Fe3Se4 [Pmm2]; HSE06 hybrid DFT; theoretical least direct gap 1.23 eV
trisilver arsenate [No. 218]; HSE06 hybrid DFT; theoretical least direct gap 1.45 eV; density 6.47 g/cm³ [measured: band gap 1.6 eV (powder), density 6.657 g/cm³ (298 K)]
CrSbO3 [No. 161]; r2SCAN+rVV10; theoretical least direct gap 2.47 eV
CuZn2GaTe4 [No. 31]; HSE06 hybrid DFT; theoretical least direct gap 1.75 eV
Cs2HfF6 [Fm-3m]; HSE06 hybrid DFT; theoretical least direct gap 9.48 eV
Na2BaW2O8 [No. 147]; HSE06 hybrid DFT; theoretical least direct gap 6.37 eV
thallous chloroplatinate [No. 225]; r2SCAN+rVV10; theoretical least direct gap 1.72 eV
ordered Cs0.75Li0.25Sn [No. 4]; HSE06 hybrid DFT; theoretical least direct gap 1.55 eV
Tm2LuScO6 [R3]; HSE06 hybrid DFT (remark: 4f levels left out); theoretical least direct gap 6.29 eV
NbReO4Cl4 [No. 5]; r2SCAN+rVV10; theoretical least direct gap 1.47 eV
LiFeSi2O6 [No. 15]; HSE06 hybrid DFT; theoretical least direct gap 4.17 eV; density 3.40 g/cm³
Mn2(CN2)S [No. 187]; r2SCAN meta-GGA; theoretical least direct gap 2.14 eV
Rb3HSe2O8 [C2/c]; r2SCAN+rVV10; theoretical least direct gap 4.69 eV
sodium yttrium sulfide [No. 166]; HSE06 hybrid DFT; theoretical least direct gap 4.15 eV
Mn4O3Se [P-4m2]; r2SCAN+rVV10; theoretical least direct gap 0.54 eV
Ni4MnO5 [No. 139]; r2SCAN+U; theoretical least direct gap 2.29 eV
iron(III) oxyhydroxide [No. 1]; r2SCAN meta-GGA; theoretical least direct gap 1.40 eV
InTiO3 [No. 162]; HSE06 hybrid DFT; theoretical least direct gap 4.08 eV; density 4.52 g/cm³
Ca2AgCdO4 [C2/m]; PBE0; theoretical least direct gap 3.04 eV; density 5.62 g/cm³
HfO2 [Pbcn]; GGA-PBE; theoretical least direct gap 4.68 eV [measured: HfO2 (phase not stated): smallest direct gap 5.9 eV]
Na3Mn2O5 [No. 1]; r2SCAN+U; theoretical least direct gap 1.14 eV
KScSe2 [No. 166]; HSE06 hybrid DFT; theoretical least direct gap 3.11 eV
Mn2PN3 [No. 36]; HSE06 hybrid DFT; theoretical least direct gap 3.80 eV
wolframite-type iron orthovanadate; r2SCAN+U; theoretical least direct gap 2.05 eV [measured: FeVO4 (P-1): optical gap 2.1 eV]